First-principles data

* In2GaSe3 (C2/m), -3% biaxial strain in the (001) plane: HSE06@PBE theoretical band gap E$_{g}$ 1.63 eV
* Ge$_{2}$O$_{3}$H$_{2}$ (R-3): r2SCAN+D3(BJ) lattice parameter a 8.999 Å, c-axis length 15.51 Å, calculated density 3.578 g/cm^3, average nearest-neighbor distance 1.611 Å, minimum first-shell distance around Ge 1.492 Å, longest Ge–X distance (X = first-shell neighbor) 1.509 Å
* GeBi4Te7 (P-3m1): rVV10 formation energy per atom -0.21 eV per atom [experiment: formation enthalpy = -231.7 kJ/mol (powder, 298 K, EMF of concentration cells)]
* Mn$_{3}$Co$_{3}$Ga$_{2}$ (R-3m): DFT-PBE (remark: doubtful) lattice parameter a 4.088 Å, c-axis length 20.37 Å, calculated density 8.130 g/cm^3, average nearest-neighbor distance 2.490 Å
* InAlP2 (P3m1): DFT-PBE calculated density 3.595 g/cm^3, average nearest-neighbor distance 2.447 Å, lattice parameter a 4.048 Å, c-axis length 19.90 Å, average nearest-neighbor distance at the 4-coordinate Al site 2.431 Å
* Be$_{3}$ZnS$_{2}$Se$_{2}$ (R3m): DFT-PBE theoretical band gap E$_{g}$ 1.89 eV
* Cs2AgTaS4 (Fddd), -1.5% uniaxial strain along [100]: PET-OMAD-S (machine-learned potential) mean atomic volume 31.2 Å³ per atom [experiment: unstrained Cs2AgTaS4 (Fddd): volume = 32.40 Å³/atom (diffraction)]
* PtCu$_{3}$ (C2/m), [100], [010] shear strain component = +4.5%: DFT-PBE density of states N(E) averaged over approximately E$_{F}$ ± 0.2 eV 0.367 states/eV per atom, mean carrier speed at the Fermi energy 6.632 10⁵ m/s
* hcp Tm (P63/mmc), -1.5% biaxial strain in the (0001) plane: CHGNet 0.3.0 (machine-learned potential) mean atomic volume 29.8 Å³ per atom [experiment: unstrained Tm (P63/mmc): volume = 30.27 Å³/atom (diffraction)]
* ordered Sn$_{0.375}$Si$_{0.125}$Ge$_{0.5}$ (Amm2): DFT-PBEsol density of states N(E) averaged over approximately E$_{F}$ ± 0.2 eV 0.091 states/eV per atom
* MnNiSe$_{2}$ (R-3m): DFT-PBEsol (remark: doubtful) net magnetic moment μ 0.77 μ_B/atom
* Mn$_{3}$Al (I4/mmm), ε$_{biax}$ = +2% in the (001) plane: DFT (r2SCAN) net magnetic moment μ 0.51 μ_B/atom
* Al4Te2SeS (P3m1): DFT (LDA) (remark: doubtful: it includes the strain energy of another functional's geometry) formation energy per atom -0.51 eV per atom
* CuPt$_{7}$ (Fm-3m): MACE-MPA-0 (machine-learned potential) mean atomic volume 15.2 Å³ per atom [experiment: volume = 14.77 Å³/atom (diffraction)]
* TiV$_{2}$NbO$_{8}$ (Pmmm): AM05+U density of states N(E) averaged over approximately E$_{F}$ ± 0.4 eV 0.206 states/eV per atom, spin polarization P close to the Fermi level 75.81 %, largest single-site spin moment (m$_{max}$) 1.431 μB
* WMo$_{3}$S$_{6}$Se$_{2}$ (Cm), ε$_{biax}$ = +4.5% in the (100) plane: GFN1-xTB (tight binding) (remark: doubtful: it relaxed to a cell whose proportions differ from the given one's by over 8%) CBM effective mass 0.81 m0
* Ba$_{2}$CaWO$_{6}$ (barium calcium tungstate) (I4/m): DFT (r2SCAN) CBM effective mass 0.89 m0
* In$_{2}$AlAs$_{3}$ (P3m1), [11-20] axis strained uniaxially by -1.2%: DFT-PBEsol lattice parameter a 4.205 Å, c-axis length 10.32 Å, calculated density 5.100 g/cm^3, average nearest-neighbor distance 2.535 Å, minimum first-shell distance around In 2.594 Å, longest In–X distance (X = first-shell neighbor) 2.637 Å
* LiCuCl$_{2}$ (R-3m), at 3 GPa: hybrid DFT (HSE06) theoretical band gap E$_{g}$ 4.20 eV
* InP (indium phosphide) (P-6m2): GFN1-xTB (tight binding) bulk elastic modulus 87 GPa [experiment: InP (cubic, F-43m): bulk modulus = 71 GPa]
* Li$_{3}$As (lithium arsenide) (P6$_{3}$/mmc), fixed Li$_{3}$P cell: PET-OMat-S (machine-learned potential) bulk elastic modulus 50 GPa
* Ti$_{2}$MoPt (Fm-3m): DFT-PBE C$_{44}$ 75.42 GPa, Voigt-Reuss-Hill Poisson ratio ν$_{VRH}$ 0.301, longitudinal wave velocity of the polycrystalline aggregate 5.495 km/s, shear sound speed (polycrystalline) 2.931 km/s, Debye characteristic temperature from elastic data 390.9 K
* Sm2Mn12P7 (P-6): DFT-PBE lattice parameter a 9.336 Å, c-axis length 3.623 Å
* alpha-MoSi2 (I4/mmm): DFT-PBEsol (remark: without LO-TO splitting) highest phonon wavenumber at q = 0 (without LO–TO splitting) 438 1/cm [experiment: highest zone-centre phonon = 440 cm⁻¹ (Raman scattering)]